Calculated properties

| Formula | Space group | Case | Theory | Remark | Result | measured |
|---|---|---|---|---|---|---|
| cubic AsGa | - | -1% biaxial strain in the (110) plane | DFT-PBEsol | - | mean atomic volume 22.3 Å3/atom | unstrained AsGa (F-43m): volume 22.59 Å³/atom (diffraction) |
| nickel gallium oxide NiGaO3 | P63/mmc | +0.5% biaxial strain in the (11-20) plane | HSEsol | doubtful | computed Eg 1.76 eV | - |
| scheelite-type O4ScV | I41/a | - | PET-OMAD-S (machine-learned potential) | - | elastic modulus C44 47.14 GPa; Poisson's ratio (Hill) 0.372; polycrystalline longitudinal sound velocity 7.317 km/s; polycrystalline transverse sound velocity 3.299 km/s; Debye temperature (elastic) 509.5 K | - |
| CdMgP4Si2 | I-4 | -2.4% biaxial strain in the (001) plane | hybrid DFT (HSE06) | - | unit cell dimension a 5.562 Å; c 10.66 Å; volumetric mass density 3.189 g/cm3; avg. NN distance rNN 2.313 Å; shortest P–X distance (X in the first shell) 2.243 Å; d_max from P to its first coordination shell 2.543 Å | - |
| Zn5STe4 | I-4 | - | DFT (r2SCAN) | - | frequency of the lowest Γ-point optical mode (negative values denote imaginary frequencies) 67.27 cm-1; orientationally averaged electronic relative permittivity εr,∞ 7.477; direction-averaged n(0) 2.734 | - |
| AsF5ORb2 | I4mm | -0.5% biaxial strain in the (110) plane | DFT-PBEsol | without LO-TO splitting | maximum zone-center phonon frequency (no LO-TO splitting) 847 cm-1 | - |
| lead oxide Pb3O4 | P21/c | - | M06-HF | - | computed lowest direct bandgap 8.679 eV | - |
| BaMgS2O8 | R-3 | - | r²SCAN+D4 | - | static dielectric constant 7.2 | - |
| Ba4Cd2PSb3 | Cm | - | DFT-PBEsol | - | mean atomic volume 34.8 Å3/atom | - |
| Cu-Ga compound Cu5Ga | Cmmm | +1% biaxial strain in the (001) plane | r²SCAN+D3(BJ)-ATM | - | mean atomic volume 11.9 Å3/atom | - |
| Sr-Mg-Cu compound SrMgCu2 | R3m | - | r²SCAN+D3(BJ) | - | mean density of states in a window of roughly ±0.2 eV centred on EF 0.480 states/eV per atom; mean magnitude of the group velocity on the Fermi surface 6.098 10⁵ m/s | - |
| lanthanum zirconium nitride LaZrN2 | R-3m | - | r²SCAN+D3(BJ)+SOC | - | mean atomic volume 14.5 Å3/atom | - |